DFT results

Task: estimate the MACE-MPA-0 (machine-learned potential) result for Cd1 Hg1 O1 Se1(100) [Pca2_1, no. 29] (13.4 Å film).
Answer: surface energy 0.3 J/m2

Q: What does HSE give for In6AlSb7 [Imm2]?
A: The computed widest gap near the Fermi level is 0.512 eV and the computed gap between filled and empty levels is 0.512 eV.

Task: estimate the HSE result for Pd1 Pt5 [P4/mmm, no. 123] (remark: doubtful: it includes the strain energy of another functional's geometry).
Answer: formation energy 0.0 eV/atom

Task: estimate the r²SCAN result for Al-site Sn (site 1 of 2) in ordered In0.6Al0.4P [Cm, no. 8] (1 in 6) (remark: doubtful).
Answer: net spin moment of the cell 0.250 μB and largest spin moment on one atom 0.044 μB

Task: estimate the HSE result for Al1 Ir2 Sb1 Ta2 [I-42d, no. 122].
Answer: computed band gap 1.2 eV

Task: estimate the HISS result for Ba4 Br1 H1 N2(11-20) [R-3m, no. 166] (4.0 Å film).
Answer: computed band gap 1.8 eV

Q: What does optB88-vdW give for a neutral P-on-As antisite (next to 2 Nb and 4 Ta) in TaNbAsP [P1] (24-atom cell)?
A: The density of states within about 0.4 eV of the Fermi level is 0.241 states/eV per atom.

Task: estimate the HSEsol result for Ir1 Si1 Te1(010) [P2_1/c, no. 14] (12.5 Å film).
Answer: ionization energy 5.3 eV

Q: What does M08-SO give for ordered Mg0.25Cd0.25Zn0.5O [I-42m, no. 121]?
A: The computed widest gap near the Fermi level is 4.818 eV and the computed gap between filled and empty levels is 4.818 eV.

Q: What does r²SCAN give for Al1 Au4 Fe15 Zr4 [R3m, no. 160]?
A: The lattice constant a is 9.870 Å and the lattice constant c is 12.16 Å.

Q: What does r²SCAN give for shandite Co3Sn2Se2 [R-3m]?
A: The density of states within about 0.4 eV of the Fermi level is 0.401 states/eV per atom, the spin polarisation near the Fermi level is -36.81 % and the largest spin moment on one atom is 1.439 μB.

Q: What does r²SCAN give for N-site Cl (next to 5 Ti and 1 V) in C3 N3 Ti5 V1 [Pm, no. 6] (1 in 6) (remark: doubtful)?
A: The substitution energy is 3.1 eV.

Q: What does r²SCAN give for scheelite LuPO4(001) (11.0 Å film)?
A: The computed band gap is 5.7 eV.
Measurements on bulk LuPO4 (I41/amd) find a band gap of 8.27 eV (approximate).

Q: What does r²SCAN give for C1 Cr2 Zn1(11-20) [R-3m, no. 166] (4.2 Å film)?
A: The work function is 4.0 eV.

Task: estimate the HSEsol result for La3Rh7Au2 [C2/m].
Answer: density of states within about 0.4 eV of the Fermi level 0.494 states/eV per atom

Q: What does rev-vdW-DF2 give for a (11-20) film of LaAuAs (about 9 Å thick (on the ordered crystal's own axes), with Ag for the outermost Au)?
A: The work function is 4.0 eV.

Q: What does GGA-PBEsol give for In2 Mg1 Sc3(110) [P4/mmm, no. 123] (7.5 Å film)?
A: The work function is 4.0 eV.

Q: What does SevenNet-0 (machine-learned potential) give for Bi2 O6 Se1 [Ccce, no. 68]?
A: The shear modulus (Hill average) is 28.96 GPa, the Young's modulus (Hill average) is 79.25 GPa, the Poisson's ratio (Hill average) is 0.368, the longitudinal speed of sound in a polycrystal is 4.275 km/s, the transverse speed of sound in a polycrystal is 1.953 km/s and the elastic Debye temperature is 269.3 K.

Task: estimate the DFT-LDA result for a neutral F vacancy in a sheet of Sc2CF2 (35-atom cell) (remark: doubtful).
Answer: work function 3.8 eV

Task: estimate the r2SCAN+SOC result for As1 In2 N1 [Pmc2_1, no. 26].
Answer: density of states within about 0.4 eV of the Fermi level 0.068 states/eV per atom

Task: estimate the HSE result for Hf4Zr3C7 [R3m].
Answer: density of states within about 0.4 eV of the Fermi level 0.106 states/eV per atom

Task: estimate the r2SCAN+rVV10+SOC result for a neutral Te antisite on the Se site (site 2 of 4) in a sheet of Hf2 Pt1 Se4 Te2 (27-atom cell, from the pure elements) (remark: doubtful: it includes the strain energy of another functional's geometry).
Answer: formation energy 0.7 eV

Task: estimate the HSE result for a neutral vacant Co site (next to 4 Co, 1 Ir and 7 Ni) in Co6 Ir1 Ni5 [Cmmm, no. 65] (36-atom cell) (remark: doubtful: the cells may be in different spin or electronic states, so their differences needn't come from the stated change).
Answer: density of states within about 0.4 eV of the Fermi level 0.312 states/eV per atom, spin polarisation near the Fermi level -30.03 %, net spin moment of the cell 48.61 μB and largest spin moment on one atom 2.240 μB

Task: estimate the HSE result for scheelite-type LiLuF4.
Answer: lattice constant a 5.138 Å, lattice constant c 10.57 Å, density 6.136 g/cm³, mean distance to the nearest neighbour 1.947 Å and shortest distance between two atoms 1.894 Å
When it is measured, a = 5.123, c = 10.52 Å (single crystal) and the density is 6.186 g/cm³ (scheelite, 300 K).

Task: estimate the GGA-PBEsol result for Ca1 Ge2 O7 Zr1 [C2, no. 5] (remark: doubtful).
Answer: hole mass (harmonic mean over directions) 2.122 m_e

Q: What does mBJ give for Al-site Sb in CaTi2O4-type MgAl2O4 (1 in 12)?
A: The computed widest gap near the Fermi level is 3.568 eV and the computed gap between filled and empty levels is 3.568 eV.

Task: estimate the HSE result for a neutral vacant Ba site in ordered BaIn0.5Ga3.5 [P-4m2, no. 115] (30-atom cell, from the pure elements) (remark: doubtful: it includes the strain energy of another functional's geometry).
Answer: formation energy 3.2 eV

Q: What does DFT-LDA give for a (10-10) film of MgSc2B6 (about 14 Å thick ({11-20} on the underlying hexagonal axes), with Zr for the outermost Sc)?
A: The density of states within about 0.2 eV of the Fermi level is 0.310 states/eV per atom.

Q: What does GGA-PBEsol give for Bi1 Fr3 [I4/mmm, no. 139]?
A: The density of states within about 0.4 eV of the Fermi level is 0.605 states/eV per atom, the shear modulus (Hill average) is 4.41 GPa, the Young's modulus (Hill average) is 11.59 GPa, the elastic constant C11 is 12.16 GPa, the elastic constant C12 is 9.59 GPa and the elastic constant C44 is 9.40 GPa.

Q: What does DFT-LDA give for the (001) surface of CoCrP2 [P21/m] (11.6 Å film) (remark: doubtful: it includes the strain energy of another functional's geometry)?
A: The surface energy is 2.3 J/m2.

Q: What does EV93 give for a neutral Cu interstitial in K2CuP [Cmcm] (32-atom cell)?
A: The computed widest gap near the Fermi level is 1.292 eV and the computed gap between filled and empty levels is 0.000 eV.

Task: estimate the rev-vdW-DF2 result for Pd3In [P63/mmc] (remark: doubtful: it includes the strain energy of another functional's geometry).
Answer: formation energy -0.4 eV/atom
In experiments on Pd3In (I4/mmm), the formation enthalpy is -212.6 kJ/mol (powder, 320 K, liquid-tin solution calorimetry).